rev-vdW-DF2 run on LiAlSe2 in P-4m2 finished: computed band gap = 1.84 eV; vs measured: LiAlSe2 (Pna21): band gap 3.6 eV (powder, optical band gap)
MS-B86bl run on Al8P5Sb3 in Pm, +2.25% biaxial strain in the (010) plane finished: computed band gap = 0.58 eV
SCAN run on GaInK2S4 in I-4 finished: computed band gap = 2.69 eV
DFT-HSE06 run on TlKI2 in R3m, +4.5% uniaxial strain along [11-20] finished: computed band gap = 3.56 eV
HSEsol run on Mo2WVSi8 in Pmmm finished: computed band gap = 0.00 eV
DD-r2SCANH run on H5NCl2 in Imm2, at 2 GPa finished: computed band gap = 9.25 eV
DFT-HSE06 run on Mg3CdTe3S in R3m finished: computed band gap = 2.47 eV
DFT-HSE06 run on Cs4H4TeSSe2 in Cm finished: computed band gap = 3.59 eV
GFN1-xTB (tight binding) run on AlB3N4 in P-4m2, +3% uniaxial strain along [110] finished: computed band gap = 2.25 eV
LAK run on Pb2HfGeO8 in Immm finished: computed band gap = 0.99 eV
DFT-HSE06 run on Ca2Cu2SiGe in P-6m2 (remark: doubtful: it relaxed to a cell whose proportions differ from the given one's by over 8%) finished: computed band gap = 0.00 eV
DFT-HSE06 run on WMo3N4 in Cmm2 finished: computed band gap = 0.00 eV
WC run on TiZr2In in P4/mmm finished: computed band gap = 0.00 eV
DFT-HSE06 run on Ga2AsSb in Cm finished: computed band gap = 0.71 eV; vs measured: GaAs0.5Sb0.5 (alloy, F-43m): band gap 0.81 eV
DFT-PBEsol run on Zn2MgSr in R-3m finished: computed band gap = 0.00 eV
LAK run on Al4GaN2Sb3 in I-4m2 finished: computed band gap = 0.00 eV
r2SCAN+rVV10 run on cubic Laves phase V2Hf finished: computed band gap = 0.00 eV; vs measured: band gap 0 eV (C15 Laves (MgCu2 type), a metal, no gap)
SCAN+rVV10 run on Sr2SnI6 in C2/m, +3% biaxial strain in the (001) plane, other dimensions held finished: computed band gap = 2.52 eV
DFT-PBEsol run on Ba2P2O7 in C2/m, on the lattice of Sr2P2O7 finished: computed band gap = 4.92 eV
HSEsol run on Ru4NbY3 in P4/mmm finished: computed band gap = 0.00 eV
DFT-HSE06 run on HgSc2Se2Te2 in C2 finished: computed band gap = 1.74 eV
OFR2 run on Ir3Nb in Pm-3m, +2% uniaxial strain along [111] finished: computed band gap = 0.00 eV
DSH run on Sr4SSe3 in P4/mmm finished: computed band gap = 3.92 eV
r2SCAN+SOC run on CuHf in Pmma finished: computed band gap = 0.00 eV
r2SCAN+D4 run on InSbTe3 in R3m, +4.5% shear strain between [1-100] and [0001] (remark: doubtful: the gap is so narrow that the bands may be crossed or inverted) finished: computed band gap = 0.07 eV
DFT-r2SCAN run on ZnCdMg2Te4 in Pmm2, +1.12% shear strain between [010] and [100] finished: computed band gap = 2.02 eV
DFT (LDA) run on Au4BP in P4/mmm finished: computed band gap = 0.00 eV
DFT-HSE06 run on rhombohedral BaTiO3 in R3m, +0.8% biaxial strain in the (11-20) plane finished: computed band gap = 4.04 eV; vs measured: unstrained BaTiO3 (P4mm): band gap 3.15 eV
r2SCANh run on Al6GaP4As3 in R3m, +2% biaxial strain in the (11-20) plane, other dimensions held finished: computed band gap = 2.10 eV
DFT-HSE06 run on InAlK2O4 in P2/m finished: computed band gap = 4.40 eV
BLYP+SOC run on L12 TiCo3 in Pm-3m finished: computed band gap = 0.00 eV
DFT-HSE06 run on PtAg2BaSi in I4mm finished: computed band gap = 0.00 eV